## Ag6Au2Mn [P-1]
LDA results
remark: doubtful: it includes the strain energy of another functional's geometry
formation energy per atom: 0.07 eV/atom

## chalcopyrite AgAlSe2, biaxial ε∥ = +1%, (001) plane
r²SCAN+D4 results
calculated minimum direct band gap: 1.760 eV
expt.: unstrained AgAlSe2 (I-42d): band gap 2.7 eV (powder, diffuse reflectance)

## CrO6ScTi2 [R3]
HSE results
remark: doubtful
net spin moment: 0.10 μB per atom

## Cu3Ga [Fm-3m]
WC results
cell volume per atom: 12.2 Å³/atom

## Ba2In2O5 [Ima2]
SCAN results
remark: doubtful: it includes the strain energy of another functional's geometry
formation energy per atom: -2.37 eV/atom

## Al2NiTi2 [R3m]
RPA@PBEsol results
remark: doubtful: it includes the strain energy of another functional's geometry
formation energy per atom: -0.13 eV/atom

## Ta3Pd2 [I4/mmm]
LAK results
remark: doubtful: it includes the strain energy of another functional's geometry
formation energy per atom: -0.22 eV/atom

## Fe8Mo [I4/mmm]
PET-OMat-S (machine-learned potential) results
cell volume per atom: 11.1 Å³/atom

## GaY3Zn2 [P-3m1], biaxial ε∥ = +2.4%, (0001) plane
GGA-PBEsol results
cell volume per atom: 22.7 Å³/atom

## Br6SnZr [C2/m]
rev-vdW-DF2 results
frequency of the lowest Γ-point optical mode (negative values denote imaginary frequencies): 30.01 1/cm

## Hf3InP [Cmcm]
HISS results
DOS within ~0.2 eV of EF: 0.485 states/eV per atom

## Cl6MgZn2 [C2/m], biaxial ε∥ = -1.5%, (001) plane
HSE results
calculated bandgap: 5.96 eV

## FeGaMnV [F-43m], +2.4% uniaxial strain parallel to [111]
rVV10 results
M_orb for the most magnetic atomic species: 0.031 μB
energy difference ΔE with respect to the unstrained lattice: 6.658 meV per atom
uniaxial normal stress (compression negative): 7.095 GPa

## AuCd4 [I4/m], constrained to the AuAg4 lattice
SevenNet-l3i5 (machine-learned potential) results
Voigt–Reuss–Hill shear modulus: 14.80 GPa
polycrystalline Young's modulus (Hill): 42.86 GPa
C11: 160.3 GPa
C12: 128.8 GPa
C13: 125.4 GPa
C33: 156.8 GPa

## C26H10F4S4 [P2_1/c], at a pressure of 1.5 GPa
HSE06+D3(BJ) results
remark: without LO-TO splitting
maximum zone-center phonon frequency (no LO-TO splitting): 3280 1/cm

## HfPt2S10Ta2 [C2/m], biaxial ε∥ = +3%, (001) plane
r²SCAN+D3(BJ) results
a-axis lattice constant: 13.44 angstrom
lattice constant b: 3.584 angstrom
c: 12.88 angstrom
density ρ: 6.718 g/cm^3
mean nearest-neighbour distance: 2.415 angstrom
shortest center-to-vertex distance in the Pt coordination polyhedron: 2.373 angstrom

## ordered CaAl0.5Ga0.5N [P4mm], constrained to the Ca2InGaN2 lattice
GGA-PBEsol results
calculated bandgap: 0.00 eV

## ordered Sr0.5Ca0.5P2 [C2], at a pressure of 2 GPa
HSE12 results
remark: doubtful: the k-mesh, or the interpolation on it, may be too coarse
DOS within ~0.2 eV of EF: 0.143 states/eV per atom

## ordered Hf0.5Zr0.5S0.5Te0.5Se [Pm]
r²SCAN+D3(BJ) results
cell volume per atom: 26.3 Å³/atom

## Ca2I2O2Zn [C2/m]
r²SCAN results
calculated minimum direct band gap: 3.836 eV

## C8H10 [Pbca], biaxial ε∥ = -1.5%, (100) plane
r²SCAN+D3(BJ) results
remark: without LO-TO splitting
maximum zone-center phonon frequency (no LO-TO splitting): 3426 1/cm

## Co2MnSi [Fm-3m], constrained to the MnRh2Si lattice
TPSS results
net spin moment: 1.25 μB per atom
expt.: unstrained Co2MnSi (L2_1 Heusler, Fm-3m): saturation moment per atom 1.242 μB (5 K, SQUID magnetometry)

## CdMg2Se4Sn [C2/m], biaxial ε∥ = -0.75%, (010) plane
B3LYP results
calculated minimum direct band gap: 2.540 eV

## ClHRb2 [P4/mmm]
r²SCAN results
incompressibility: 15 GPa